Hg2SeTe [P-4m2] / DFT (PBE) / volume: 34.1 Å³ per atom
ordered Sc$_{0.75}$Ga$_{0.25}$N [P-6m2] / PET-MAD-S 1.6 (machine-learned potential) / volume: 12.8 Å³ per atom
Ge$_2$SbPO [Cm], biaxially strained by -1.5% in the (100) plane / PET-OMat-S (machine-learned potential) / volume: 23.2 Å³ per atom
Ti$_2$Mo$_3$Ni [Cm], at a pressure of 6 GPa / MACE-MPA-0 (machine-learned potential) / volume: 14.7 Å³ per atom
InGa$_2$N$_3$ [Cm], biaxially strained by -3% in the (001) plane / DFT (PBEsol) / volume: 12.1 Å³ per atom
ordered AlSb$_{0.25}$P$_{0.75}$ [P-43m] / PET-OMAD-S (machine-learned potential) / volume: 22.4 Å³ per atom
fcc palladium / DFT (PBE) / volume: 15.3 Å³ per atom [measured: volume 14.71 Å³/atom (diffraction)]
GaAl6Sb7 [I-4m2], -0.5% biaxial strain in the (001) plane / PET-OMat-S (machine-learned potential) / volume: 30.0 Å³ per atom
CuInTe2 [I-42d] / DFT (PBE) / volume: 31.3 Å³ per atom [measured: volume 29.33 Å³/atom (diffraction)]
LiCo2GaO4 [C2/m], at 16 GPa / DFT (PBE) / volume: 8.4 Å³ per atom
NdV$_2$Fe$_{10}$ [Immm] / DFT (PBE) / volume: 13.2 Å³ per atom
hexagonal diamond silicon [P6$_3$/mmc] / DFT-LDA / volume: 20.0 Å³ per atom [measured: Si (Fd-3m): volume 20.02 Å³/atom (diffraction)]
HgZnSeTe [P3m1] / SevenNet-l3i5 (machine-learned potential) / volume: 30.2 Å³ per atom
RbSbF$_6$ (rubidium hexafluoroantimonate) [R-3], biaxially strained by +2.4% in the (10-10) plane / DFT (PBEsol) / volume: 17.1 Å³ per atom
low quartz (silica), biaxially strained by +0.75% in the (0001) plane / DFT (PBEsol) / volume: 13.1 Å³ per atom [measured: unstrained SiO2 (P3121): volume 12.56 Å³/atom (diffraction)]
Ta2CN [Pmmm] / DFT (PBE) / volume: 11.1 Å³ per atom
ordered Ba$_{0.5}$Sr$_{0.5}$F$_2$ [Fd-3m] / SevenNet-0+D3(BJ) (machine-learned potential) / volume: 18.5 Å³ per atom
RuCoSnAl [P4mm], biaxially strained by -2% in the (001) plane / DFT (PBEsol) / volume: 13.6 Å³ per atom
ordered Sn$_{0.5}$Ge$_{0.5}$ [F-43m], -0.5% uniaxial strain parallel to [111] / CHGNet 0.3.0 (machine-learned potential) / volume: 30.4 Å³ per atom
Li2RhAl [F-43m] / DFT (PBEsol) / volume: 13.1 Å³ per atom [measured: volume 13.57 Å³/atom (diffraction)]
Sr$_2$TiSnO$_6$ [I4/m] / vdW-DF-C09 / volume: 12.6 Å³ per atom
wurtzite gallium nitride [P6$_3$mc] / PBE+D3 / volume: 11.7 Å³ per atom [measured: volume 11.52 Å³/atom (diffraction)]
β-LiPb [Pm-3m] / DFT (PBEsol) / volume: 21.6 Å³ per atom [measured: volume 21.84 Å³/atom (diffraction)]
BaPbTi$_2$O$_6$ [Amm2], biaxially strained by -1.5% in the (001) plane / DFT (PBEsol) / volume: 12.3 Å³ per atom